Formula; Symmetry; System; Theory; Remark; Result; expt.
RbLiBr2; P4/nmm; (001) surface, 9.6 Å film; PBEsol+D3(BJ); -; VBM depth below vacuum 5.7 eV; -
Cd4Zn4Se7Te; No. 156; gallium atom occupying a cadmium lattice site (GaCd) (site 3 of 4), 1/12 substitution; HSE06 hybrid DFT; -; "calculated maximum gap around the Fermi energy 1.242 eV; calculated energy gap between occupied and unoccupied states 0.000 eV"; -
Mg2Pb3S3Se2; No. 160; -; HSE06 hybrid DFT; -; "lattice parameter a 4.054 Å; unit-cell parameter c 50.63 Å; theoretical density 6.389 g/cm^3; average nearest-neighbor distance ⟨d_NN⟩ 2.825 Å; shortest interatomic distance d_min 2.711 Å"; -
LiGaMn2O6; R3; neutral Li vacancy, 40-atom cell, from the pure elements; HSE06 hybrid DFT; doubtful: it includes the strain energy of another functional's geometry; defect formation enthalpy ΔH_f 6.1 eV; -
ScPdSi; -; (11-20) film, about 11 Å thick (on the ordered crystal's own axes), with Au for the outermost Pd; HSEsol; -; electronic density of states near the Fermi level (within about 0.2 eV) 0.389 states/eV per atom; -
Fe3Ni20B6; Fm-3m; neutral O interstitial, 29-atom cell, from the pure elements; optB86b-vdW; doubtful: it includes the strain energy of another functional's geometry; defect formation enthalpy ΔH_f 2.1 eV; -
lead(IV) oxide; No. 62; cobalt atom occupying a lead lattice site (CoPb), 1/8 substitution; DFT (PBEsol); -; "electronic density of states near the Fermi level (within about 0.4 eV) 0.169 states/eV per atom; spin polarisation near the Fermi level -57.49 %; net magnetic moment of the simulation cell (spin only) 1.203 μ_B; max. atomic spin moment m_s 0.709 μ_B"; -
SrCa6Mg2; No. 123; yttrium atom occupying a calcium lattice site (YCa) (site 2 of 3), 1/24 substitution; r²SCAN+SOC; doubtful: it includes the strain energy of another functional's geometry; substitution energy E_sub 0.4 eV; -
MgPb2S3; No. 71; -; r²SCAN+rVV10; -; "calculated maximum gap around the Fermi energy 0.878 eV; calculated energy gap between occupied and unoccupied states 0.878 eV"; -
tetragonal silver indium diselenide; -; -; SOGGA; -; V/N 27 A^3/atom; volume 27.27 Å³/atom (diffraction)
Sr2Zn2Sb2O; P63/mmc; neutral Sr-on-Zn antisite, 42-atom cell; HISS; -; "calculated maximum gap around the Fermi energy 1.259 eV; calculated energy gap between occupied and unoccupied states 1.259 eV"; -
FeCo2Al8; No. 71; -; EAM (force field); "not the ground state; doubtful: it relaxed to a cell whose proportions differ from the given one's by over 8%"; V/N 16 A^3/atom; -
AcGaF6; R-3m; (11-20) surface, 10.7 Å film; HSE06 hybrid DFT; -; calculated lowest direct band-gap energy E_dir 8.375 eV; -
NiAgCu2Al6(11-20) surface; No. 156; film thickness 8.3 Å; r2SCAN meta-GGA; -; γ_surf 1.2 J m-2; -
Ir2NiO6(001) surface; No. 136; film thickness 4.6 Å; HSE06 hybrid DFT; -; max. atomic spin moment m_s 1.571 μ_B; -
Ca2GaAl2; No. 12; -; DFT (PBEsol); -; Debye temperature derived from elastic moduli 375.0 K; -
ZrCu3; C2/m; -; r2SCAN meta-GGA; -; electronic density of states near the Fermi level (within about 0.4 eV) 0.828 states/eV per atom; -
Ag2PbMnCl6; R-3; -; DFT (PBEsol); -; V/N 25 A^3/atom; -
Ba2LaTaO6; No. 148; neutral lanthanum on the barium site (LaBa), 30 atoms per supercell, pure elements as reference; SCAN; doubtful: it includes the strain energy of another functional's geometry; defect formation enthalpy ΔH_f 0.9 eV; -
Sc3RhPt3; No. 148; gold atom occupying a rhodium lattice site (AuRh) (14-fold site), 1/4 substitution; r2SCAN meta-GGA; -; electronic density of states near the Fermi level (within about 0.4 eV) 0.473 states/eV per atom; -
VPt3Zn2; -; film, in (110) orientation,, t_film ≈ 8 Å, surface ∥ parent {110}_tet; HSEsol; -; calculated band gap 0.0 eV; -
CsK2At3; No. 164; -; r²SCAN+rVV10; -; formation energy per atom -1.7 eV per atom; -
Pt12InSn3; No. 123; -; DFT (PBEsol); -; electronic density of states near the Fermi level (within about 0.4 eV) 0.416 states/eV per atom; -
Cu3NiTe2Se2; No. 35; -; TM; -; V/N 20 A^3/atom; -
Ti3WAl2C2; No. 156; zirconium atom occupying a titanium lattice site (ZrTi) (site 2 of 3), 1/12 substitution; AM05; doubtful: it includes the strain energy of another functional's geometry; substitution energy E_sub 0.5 eV; -
Hf2TiSnS8; No. 12; 2D form, 2 layers thick; r2SCAN meta-GGA; -; CBM depth below vacuum 5.8 eV; -
CuTi2O5; No. 15; neutral missing oxygen atom (VO) (3-fold site), 32 atoms per supercell, pure elements as reference; MACE-MPA-0 (machine-learned potential); -; defect formation enthalpy ΔH_f 2.8 eV; -
LaYMg4Cd2; P4/mmm; -; r2SCAN meta-GGA; -; formation energy per atom -0.2 eV per atom; -
TiSnS3Se(110) surface; No. 44; film thickness 5.0 Å; DFT (PBEsol); -; WF 5.1 eV; -
SnGe(100) surface; No. 4; 12.6 Å film with H-terminated surfaces; DFT (PBEsol); -; CBM depth below vacuum 4.3 eV; -
Tl2RuCl2Br4(001) surface; No. 12; film thickness 11.6 Å; r2SCAN meta-GGA; -; γ_surf 0.1 J m-2; -
Bi2Sb2Se3Te3; -; sulfur atom occupying a selenium lattice site (SSe) (3-fold site) in a sheet, 1/6 substitution; LAK; doubtful; CBM depth below vacuum 4.7 eV; -